Simulation summary

compound	space group	system	theory	remark	result	experimental value
InLuLi₂	Fm-3m	-	revPBE	-	density of states within about 0.4 eV of the Fermi energy 0.239 states/eV per atom	-
Sn₅Na	P-42₁m	Sb_Sn defect (9-fold site), 1 in 20	DFT (PBEsol)	-	density of states within about 0.4 eV of the Fermi energy 0.260 states/eV per atom	-
t-tellurium	-	(0001) surface, 17.9 Å film	HSE03	-	calculated Eg^dir 0.491 eV	bulk Te (P3121): band gap = 0.34 eV (direct)
GaBi₂SbS₆	-	free-standing 2D crystal	r2SCAN meta-GGA	doubtful	ionization potential (IP) 6.11 eV	-
4H-Ge	P63/mmc	(0001) surface, 13.3 Å film, hydrogen-capped	rSCAN	-	ionization potential (IP) 4.60 eV	-
Al₈Nb₃	C2/m	-	DFT (PBE)	-	a-axis lattice constant 9.517 Å; lattice parameter b 3.829 Å; unit-cell parameter c 10.04 Å; ρ_calc 4.608 g/cm³; mean nearest-neighbor separation 2.723 Å; β angle of the conventional unit cell 102.9 deg	-
magnesium metatitanate	-	(0001)-oriented slab, about 9 Å thick	HSE06 hybrid DFT	-	calculated Eg^dir 3.695 eV	-
WMo2Si6	Immm	(001) surface, 9.6 Å film	DFT (PBEsol)	-	mean nearest-neighbor separation 2.552 Å; slab thickness between the outermost nuclei 7.881 Å; shortest interatomic contact 2.506 Å	-
Al₃GaO₆	Pm	-	DFT (PBEsol)	-	calculated width of the largest electronic gap close to EF 3.292 eV; calculated ε(lowest unoccupied) − ε(highest occupied) 3.292 eV	Al3GaO6 (alloy, R-3c): band gap = 7.88 eV (film, XPS energy-loss onset)
zinc-blende CdS	F-43m	neutral Cd vacancy, 32-atom cell, Cd-rich	MACE-MPA-0+D3(BJ) (machine-learned potential)	-	defect formation energy 2.69 eV	-
cubic spinel cadmium indium oxide	-	V_O⁰ defect, 28-atom cell	PW91	-	calculated ε(lowest unoccupied) − ε(highest occupied) 0.096 eV	-
H₂CrO₂	Cmc2₁	free-standing 2D crystal, 1 layer	r2SCAN meta-GGA	not the ground state	ionization potential (IP) 2.86 eV	-
B₃As₂Sb	Imm2	Ge_As defect, 1 in 10	DFT-LDA	-	a-axis lattice constant 3.457 Å; lattice parameter b 10.39 Å; unit-cell parameter c 4.914 Å; mean distance between the dopant and its 4 nearest neighbours 2.079 Å; volume change per atom -0.041 %	-
ZnPdMg₂	P4/mmm	(110) surface, 6.8 Å film	DFT (PBEsol)	-	mean nearest-neighbor separation 2.712 Å; slab thickness between the outermost nuclei 4.691 Å; shortest interatomic contact 2.614 Å	-
cobalt metal	Fm-3m	(111) surface, 22.0 Å film	DFT (PBEsol)	-	magnetic moment per atom 1.63 μ_B/atom	-
Sb₂Se₂Te	R3m	free-standing 2D crystal, 1 layer	PBE+D3	doubtful	ionization potential (IP) 4.92 eV	-